DFT results

compound; symmetry; theory; average volume per atom [Å³/atom]; measured
CrB-type ScSi; Cmcm, #63; revPBE; 18.5; -
beta-CdTeO3; Pnma; B3LYP; 16.2; volume 14.95 Å³/atom (293 K, diffraction)